Calculated properties

| Crystal | Space group | System | Theory | Remark | Result | experiment |
|---|---|---|---|---|---|---|
| V6WSi | Pm-3, No. 200 | - | r²SCAN+SOC | - | formation energy -0.23 eV/atom | - |
| Cd5Hg2S6Se | Imm2, No. 44 | under uniaxial strain of +2% in the [100] direction | PET-OMat-S (machine-learned potential) | - | volume 27.1 Å³/atom | - |
| post-perovskite MgGeO3 | Cmcm | - | MS0 | - | calculated band gap 3.47 eV | MgGeO3 (Pbca): optical gap 5.68 eV (polycrystal, 295 K, diffuse reflectance) |
| CdTe | P63/mmc | - | DFT (PBEsol) | - | volume 27.3 Å³/atom | CdTe (F-43m): volume 34.01 Å³/atom (diffraction) |
| Cd2PbZnSe4 | I-42m, No. 121 | - | B1WC | - | volume 28.6 Å³/atom | - |
| Ge3S2Se3Te | P3m1, No. 156 | with the lattice vectors of Hf3S2Se3Te | HSE12s+SOC | - | calculated band gap 0.00 eV | - |
| W2Te3Se | Cm | - | optB88-vdW | - | electron effective mass 0.51 m_e | - |
| RbBaAs | P63/mmc, No. 194 | - | DFT (PBEsol) | - | formation energy -0.77 eV/atom | - |
| MnCu2Al | Fm-3m, No. 225 | with the lattice vectors of MnNi2Al | HSE06 hybrid DFT | without LO-TO splitting | highest zone-center phonon 301 cm-1 | - |
| V7Ru | Im-3m, No. 229 | - | N12-SX | - | density of states within about 0.2 eV of the Fermi level 0.964 states/eV per atom | - |
| Ca3AuN | Pm-3m, No. 221 | - | SOGGA | - | calculated band gap 0.00 eV | - |
| K2MgSiS4 | I-42m, No. 121 | - | r²SCAN+D3(BJ)-ATM | - | electron effective mass 0.59 m_e | - |
| Ga3Al4Sb7 | I-4m2 | - | HSE06 hybrid DFT | - | formation energy -0.27 eV/atom | - |
| RbY2TlS4 | P-6m2, No. 187 | - | PET-OMAD-S (machine-learned potential) | - | shear modulus (Hill average) 26.38 GPa; Young's modulus (Hill average) 66.65 GPa; elastic constant C11 83.00 GPa; elastic constant C12 29.42 GPa; elastic constant C13 28.10 GPa; elastic constant C33 85.01 GPa | - |
| PtZnF6 | R-3, No. 148 | with the lattice vectors of PtHgF6 | HSE06 hybrid DFT | - | calculated smallest direct gap 3.945 eV | - |
| VIrSi | F-43m | - | PET-OMat-S (machine-learned potential) | - | lowest optical phonon at the zone centre (negative if imaginary) 246.7 cm⁻¹; mean lattice thermal conductivity at 300 K 34.04 W/(m K); mean lattice thermal conductivity at 300 K with a single isotope of each element 34.40 W/(m K) | - |
| TaMo3Au2 | Amm2, No. 38 | - | HISS | - | calculated band gap 0.00 eV | - |
| Be2Sn2P3As | C2 | +1.2% biaxial strain in the (001) plane | DFT (PBEsol) | without LO-TO splitting | highest zone-center phonon 566 cm-1 | - |
| AgBC4N4 | P-43m, No. 215 | - | HSE06+BSE | - | binding energy of the lowest direct exciton 1.861 eV; energy of the lowest bright exciton 4.319 eV; refractive index at 589 nm with excitons 1.680 | - |
| SrGa2Se2Te2 | Cccm, No. 66 | with the lattice vectors of BaGa2Se2Te2 | r2SCAN meta-GGA | - | lowest optical phonon at the zone centre (negative if imaginary) 31.72 cm⁻¹; mean electronic relative permittivity 6.262; long-wavelength refractive index (mean over directions) 2.502 | - |
| W2RhAl | I4/mmm, No. 139 | - | DFT (PBEsol) | - | density of states within about 0.2 eV of the Fermi level 0.605 states/eV per atom; mean Fermi velocity 5.148 10⁵ m/s; Drude plasma energy (mean over directions) 6.008 eV; Drude plasma energy (in the basal plane) 6.330 eV; Drude plasma energy (along c) 5.303 eV; resistivity times mean free path, ρλ (mean over directions) 8.426 10⁻¹⁶ Ω m² | - |
| Au5BiF8 | C2/m | - | HSE12s+SOC | - | calculated smallest direct gap 1.659 eV | - |
| Ca4Cu4SbAs3 | I4mm | at 20 GPa | PET-OMat-S (machine-learned potential) | - | lowest optical phonon at the zone centre (negative if imaginary) 73.10 cm⁻¹ | - |
| NbFeSb | F-43m | -1% biaxial strain in the (001) plane | DFT-LDA | - | calculated band gap 0.47 eV | unstrained NbFeSb (F-43m): band gap 0.51 eV (at an unstated temperature, from high-temperature transport measurements) |
| HfIrPdIn | F-43m, No. 216 | - | PET-OMAD-S (machine-learned potential) | - | formation energy -0.66 eV/atom | - |
| Hg4SeTe3 | Pm, No. 6 | - | r2SCAN meta-GGA | without LO-TO splitting | highest zone-center phonon 158 cm-1 | - |
| CdHfN2 | R-3m, No. 166 | - | DFT-LDA | - | calculated band gap 0.47 eV | - |
| Heusler TiCo2Al | Fm-3m | - | vdW-DF-cx | - | magnetic moment 0.23 μB/atom | saturation moment per atom 0.175 μB (L2_1) |
| Al3N2Sb | P3m1, No. 156 | - | SevenNet-l3i5 (machine-learned potential) | doubtful: it relaxed to a cell whose proportions differ from the given one's by over 8%; without LO-TO splitting | highest zone-center phonon 782 cm-1 | - |
| NaYO2 | P63/mmc, No. 194 | under uniaxial strain of +1% in the [11-20] direction | DSH | - | calculated band gap 7.08 eV | - |
| KRbAu2 | P4/mmm | - | r2SCAN meta-GGA | - | lowest optical phonon at the zone centre (negative if imaginary) 37.10 cm⁻¹ | - |
| Rb4AgH5 | R-3m | on the lattice of Rb4KH5 | r2SCAN meta-GGA | without LO-TO splitting | highest zone-center phonon 712 cm-1 | - |